Simulation summary

Formula & Symmetry & Case & Theory & Remark & Result & experiment \\
\hline
HgPb6Te8Zn & P2/m, monoclinic & - & GGA-PBE & - & mean first-shell distance at the Te site 3.203 angstrom & - \\
CuLiO2 & C2/m, monoclinic & - & MACE-MPA-0 (machine-learned potential) & - & volume 10 Å3/atom & - \\
SnCdZn2O4 & Pm & - & GGA-PBE & - & conduction-band effective mass 0.67 mₑ & - \\
rock salt lead telluride & - & - & PET-OMAD-S (machine-learned potential) & - & bulk modulus 40 GPa & bulk modulus = 39.76 GPa (NaCl-type, 298 K, adiabatic) \\
NaCl-type lithium iodide & - & under 2 GPa pressure & GGA-PBE & - & average high-frequency dielectric constant 4.364; polarization-averaged long-wavelength refractive index 2.089; Δn (ne − no) 0.000 & LiI (Fm-3m) at ambient pressure: electronic permittivity = 3.8 (tabulated), refractive index = 1.955 (at 589.3 nm) \\
ordered W0.75Mo0.25O3 & I4mm, tetragonal & +2.4% (001) biaxial strain & GGA-PBEsol & - & calculated band-gap energy 0.3 eV & - \\
Al4AsP2Sb & P-42m, tetragonal & -2.4% axial strain in the [110] direction & GGA-PBE & - & mean transverse normal strain 0.583 % & - \\
quartz (silica) & P3_221, trigonal & -0.5% (0001) biaxial strain & r²SCAN & - & conduction-band effective mass 0.49 mₑ & SiO2 (amorphous): electron mass = 0.5 m_e (film, tunnelling effective mass, thermally grown thin oxide, Fowler-Nordheim tunnelling) \\
GeBi2Sb2Te7 & P-3m1 & +2% biaxial strain in the (0001) plane & LDA & - & volume 32 Å3/atom & - \\
Sn4Ge3C & P-43m & +2.4% uniaxial strain along [111], other dimensions held & GGA-PBEsol & doubtful & average DOS within approximately ±0.2 eV of the Fermi level 0.131 states/eV per atom & - \\
ordered InSe0.5S0.5 & Pmn2_1, orthorhombic & - & mBJ & - & calculated Eg (direct) 2.173 eV & - \\
S4SnZr & P3m1, trigonal & shear strain of +1.5% between the [1-100] and [0001] directions & LDA & - & calculated Eg (direct) 1.396 eV & - \\
cubic CuIr2S4 & - & - & GGA-PBE & - & volume 17 Å3/atom & volume = 17.05 Å³/atom (295 K, diffraction) \\
Ca3Se4Zn & Pm-3m, cubic & - & GGA-PBEsol & - & min. optical phonon freq. at Γ (imag. as negative) -105.5 cm-1 & - \\
NbO6Sc2Sr & R32, rhombohedral & - & GGA-PBEsol & - & ΔHf -3.0 eV/atom & - \\
BaGeMg & P4/nmm, tetragonal & - & MACE-MPA-0 (machine-learned potential) & - & volume 29 Å3/atom & volume = 28.42 Å³/atom (diffraction) \\
ordered GeS0.5Se0.5 & P2_1/m, monoclinic & +1.2% (001) biaxial strain & LDA & - & orientationally averaged effective hole mass (harmonic average) 0.375 mₑ; strain energy 1.999 meV atom⁻¹; ⟨σ∥⟩ (tension positive) 1.252 GPa & - \\
MnNbTaV3 & R3m, rhombohedral & -1% (0001) biaxial strain & GGA-PBE & - & average DOS within approximately ±0.2 eV of the Fermi level 0.494 states/eV per atom; strain energy 2.959 meV atom⁻¹; ⟨σ∥⟩ (tension positive) -2.997 GPa & - \\
ordered CdS0.5Te0.5 & P3m1, trigonal & -0.75% (0001) biaxial strain & GGA-PBEsol & - & length of lattice vector a 4.305 angstrom; c-axis lattice parameter 7.172 angstrom; ρ 5.547 g/cc; mean nearest-neighbour distance 2.586 angstrom; minimum first-shell coordination distance d_min of Cd 2.509 angstrom; maximum distance from Cd to its first-shell neighbors 2.801 angstrom & - \\
N2OTi2 & Cmc2_1, orthorhombic & -4.5% axial strain in the [100] direction & r²SCAN & - & calculated band-gap energy 2.4 eV & - \\
ordered In0.4Al0.6N & R-3m, rhombohedral & +2.4% (0001) biaxial strain & GGA-PBE & - & volume 11 Å3/atom & - \\
tantalum phosphide & P-6m2, hexagonal & +2.4% biaxial strain in (0001), no Poisson relaxation & LDA & without LO-TO splitting & top zone-centre optical mode 353 cm-1 & unstrained TaP (non-centrosymmetric body-centred tetragonal (NbAs type), I41md): highest zone-centre phonon = 410.9 cm⁻¹ (single crystal, 300 K, polarized micro-Raman) \\
Cs2Mg5Sn3 & I4/mmm, tetragonal & - & GGA-PBEsol & doubtful & average DOS within approximately ±0.2 eV of the Fermi level 0.230 states/eV per atom & - \\
TbEu2Os & Pnma & - & PBE+U & - & ΔHf 0.1 eV/atom & - \\
As2AuCoS2 & P2_1, monoclinic & +1.5% (010) biaxial strain & optB88-vdW & - & average DOS within approximately ±0.4 eV of the Fermi level 0.534 states/eV per atom & - \\
IrO6Sr2Ti & P4/mbm, tetragonal & - & GGA-PBE & doubtful: the average over energy may be far from the value at the Fermi level itself, and can even change the other way & average DOS within approximately ±0.4 eV of the Fermi level 0.325 states/eV per atom & - \\
ordered Si0.5Ge0.25Sn0.25 & P-6m2, hexagonal & +2.4% biaxial strain in (0001), no Poisson relaxation & GFN1-xTB (tight binding) & - & strain energy 12.12 meV atom⁻¹; ⟨σ∥⟩ (tension positive) 3.052 GPa & - \\
Ti2TaNbN4 & R3m & +1.6% biaxial strain in the (0001) plane & GGA-PBEsol & - & average DOS within approximately ±0.2 eV of the Fermi level 0.442 states/eV per atom; strain energy 6.682 meV atom⁻¹; ⟨σ∥⟩ (tension positive) 6.818 GPa & - \\
SrCeO3 & P3m1 & -1.5% biaxial strain in the (0001) plane & r²SCAN & - & strain energy 5.425 meV atom⁻¹; ⟨σ∥⟩ (tension positive) -3.862 GPa & - \\
FeSi-type ruthenium monosilicide & P2_13, cubic & - & PET-OMAD-S (machine-learned potential) & without LO-TO splitting & top zone-centre optical mode 434 cm-1 & - \\
BrClP2Zr2 & - & sheet, ε_biax = +2% in plane & HSE06 & doubtful: the step to a band edge, which was taken from another method's bands, may not hold here & calculated band-gap energy 1.0 eV & - \\
CdZnS2 & R3m & on the lattice of CdZnSe2 & GGA-PBEsol & - & calculated Eg (direct) 0.931 eV & - \\